Cl₈Na₇Tl (space group P4/mmm)
functional: HSE06
calculated band gap: 3.24 eV

Tl2WO6 (space group Pbcn)
functional: HSE06
calculated band gap: 2.93 eV

In₂Na₃O₁₂V₃ (space group Ia3̄d)
functional: HSE06
calculated band gap: 4.59 eV

Li₂S₄SiZn (space group Pmn2₁)
functional: HSE06
calculated band gap: 4.15 eV
expt.: Li2S4SiZn (orthorhombic): band gap = 3.9 eV

NiPt4Te4 (space group P2/m)
functional: r2SCAN
calculated band gap: 0.00 eV

InGaN2 (space group P-4m2)
functional: r2SCAN
calculated band gap: 0.45 eV
expt.: In0.5Ga0.5N (alloy, wurtzite, P63mc): band gap = 1.75 eV (film, 295 K, optical absorption)

monoclinic O₄Pr₂SiTe
functional: HSE06
remark: 4f levels left out
calculated band gap: 2.52 eV

TaMoO4 (space group P-1)
functional: HSE06
calculated band gap: 2.52 eV